Computed values

According to r2SCAN+rVV10, Zr2O3(NO3)2 [C2/m, No. 12] has a mean atomic volume of 16 Å^3/atom. At the r2SCAN meta-GGA level, the (010) facet of Ru2WReO8 [Pnn2, No. 34] shows a surface energy per unit area of 1.6 J/m^2. According to r2SCAN meta-GGA, epsilon-FeSi [P213, No. 198] has a shear modulus of 134 GPa and a Young's modulus of 328 GPa. Experimentally, it has a shear modulus of 116.5 GPa (ultrasonic interferometry with synchrotron X-rays) and a Young's modulus of 312 GPa (polycrystal, 273 K, flexural resonance). At the r2SCAN+rVV10 level, GeS4 [P21, No. 4] shows a calculated density of 2.52 g cm⁻³, an energy above the lowest-energy combination of other phases of 12 meV atom⁻¹ and a cohesive energy of 3.50 eV/atom.